When Mn2Pd3Ag3 [I4mm] is calculated with PBE, the heat of formation is -0.11 eV atom⁻¹. When wurtzite GaN [P63mc] is calculated with PBEsol, the V/N is 11.4 Å³/atom. When GaN (P63mc) is measured, the volume is 11.52 Å³/atom (diffraction). When Ge2ZrTiO6 [I4mm] is calculated with r2SCAN, the CBM effective mass is 0.43 mₑ. When cristobalite-like GeSe2 [I-42d] (-2.4% uniaxial strain along [100]) is calculated with HSE06, the computed band-gap energy is 2.06 eV. In the lab, unstrained GeSe2 (amorphous) shows an optical gap of 2.2 eV (optical absorption). When BaFe2OS2 [Pmmn] is calculated with PBEsol (remark: doubtful), the electron spin polarization in an energy window around EF is -46.82 %. When ordered W0.25Mo0.75S2 [Cm] is calculated with PBE+D3(BJ) (remark: doubtful: the k-points may have missed a band edge, or a crossing of bands), the computed band-gap energy is 0.81 eV. We ran PW91 on TaSbO5 [Pm] and found that its direction-averaged hole mass mh (harmonic mean) is 2.041 mₑ. We ran GW (G0W0 from PBE) on MgZrO3 [P4mm] and found that its computed direct band gap is 3.638 eV.